DFT results

- tetragonal Ba2AlSbO6 (P4/mmm, #123): DFT-PBEsol elastic constant C33 222.8 GPa, elastic constant C44 122.8 GPa, VRH Poisson's ratio 0.215, longitudinal wave velocity of the polycrystalline aggregate 6.600 km s⁻¹, transverse sound velocity vt of the polycrystalline aggregate 3.979 km s⁻¹, Debye temperature (elastic) 560.9 K
- L10-ordered FePd, under 1.5 GPa pressure: DFT (LDA) magnetization M 1.6 Bohr magnetons per atom; vs experiment: Fe0.5Pd0.5 (alloy, Fm-3m) at ambient pressure: saturation moment per atom = 1.604 μB
- orthorhombic hafnium iridium rhodium arsenide HfIr3Rh3As4 (Amm2, #38): rev-vdW-DF2 DOS near EF (about ±0.4 eV) 0.513 states/eV per atom
- monoclinic Pt3NiGeSi3 (Pm, #6), +2.25% shear, axes [001] and [010]: DFT-PBEsol DOS near EF (about ±0.2 eV) 0.282 states/eV per atom, strain energy Es 1.906 meV/atom, stress in shear 1.852 GPa
- InFeO3 (Pm-3m): DFT-PBE K0 166 GPa
- rhombohedral intermetallic AlAg (R-3m, #166): EAM (force field) (remark: doubtful: it relaxed to a cell whose proportions differ from the given one's by over 8%; without LO-TO splitting) highest Γ-point phonon frequency 265 1/cm
- AlN (F-43m): GW (G₀W₀@PBE) calculated lowest direct bandgap 5.762 eV; vs experiment: AlN (F-43m): smallest direct gap = 5.93 eV (film, spectroscopic ellipsometry)
- monoclinic Ge2HfN4 (Cc, #9), (100) biaxial strain, ε = +0.5%: DFT-PBEsol distance from N to its farthest first-shell neighbor 2.073 angstrom, lattice strain Δd/d0 of the (100) planes -0.313 %
- tetragonal chromium lead phosphide Cr3PbP (P-42_1m, #113), in the unit cell of Cr3SnP: DFT-PBEsol (remark: doubtful) mean nearest-neighbour (NN) spacing 2.336 angstrom, mean bond length between the Pb site and its 14 nearest neighbours 2.924 angstrom
- cubic intermetallic LiNiZn2 (Fm-3m, #225): MACE-MPA-0 (machine-learned potential) formation energy -0.2 eV/atom
- orthorhombic TiSi2O6 (C222, #21): DFT-PBEsol formation energy -2.9 eV/atom
- monoclinic lithium bismuth cobalt oxide Li3BiCo2O6 (C2/m, #12): PBE+U magnetization M 0.0 Bohr magnetons per atom
- sulvanite-type Cu3NbS4: HSE03 calculated bandgap energy 2.5 eV
- tetragonal GeOS (P4/nmm, #129): r²SCAN+rVV10 volume 14 Å³/atom
- rhombohedral iridium cobalt silicide IrCo3Si4 (R3, #146), -1% uniaxial strain parallel to [0001]: rVV10 strain energy Es 1.042 meV/atom, σ (uniaxial, tension positive) -2.869 GPa
- trigonal GaVCSi (P3m1, #156): PET-OMat-S (machine-learned potential) (remark: without LO-TO splitting) highest Γ-point phonon frequency 790 1/cm
- trigonal magnesium cadmium zinc oxide MgCd2ZnO4 (P3m1, #156): PBE+U (remark: doubtful: the gap is so narrow that the bands may be inverted) mh* (harmonic average over directions) 0.362 m_e
- cubic Co (I-43m, #217): PET-OMat-S (machine-learned potential) volume 11 Å³/atom; vs experiment: Co (Fm-3m): volume = 11.17 Å³/atom (diffraction)
- rhombohedral lutetium gallium aluminum oxide Lu2GaAlO6 (R3, #146): MS2 (remark: doubtful: it includes the strain energy of another functional's geometry) formation energy -2.9 eV/atom
- trigonal ZrPCl (P3m1, #156), (0001) biaxial strain, ε = +0.8%: DFT (LDA) strain energy Es 1.180 meV/atom, average in-plane stress (tensile positive) 1.062 GPa
- hexagonal AlB5N6 (P-6m2, #187): PBE+D3(BJ) calculated bandgap energy 3.3 eV
- B2 MnZn (Pm-3m, #221), (001) biaxial strain, ε = -3.6%: DFT-PBE D_calc 7.209 g/cc, mean nearest-neighbour (NN) spacing 2.628 angstrom, minimum first-shell coordination distance d_min of Zn 2.628 angstrom, distance from Zn to its farthest first-shell neighbor 2.628 angstrom, lattice strain Δd/d0 of the (001) planes 7.696 %
- orthorhombic tungsten molybdenum oxide W3MoO12 (Pmm2, #25), (001) biaxial strain, ε = -0.8%: DFT-PBEsol a-axis length 5.258 angstrom, cell parameter along the b axis 10.52 angstrom, cell parameter along the c axis 3.990 angstrom, D_calc 6.315 g/cc, mean nearest-neighbour (NN) spacing 1.810 angstrom, minimum first-shell coordination distance d_min of W 1.746 angstrom
- LiBr (Pm-3m): GW (G₀W₀@PBE) calculated lowest direct bandgap 5.517 eV; vs experiment: LiBr (Fm-3m): optical gap = 7.2 eV (lowest absorption peak)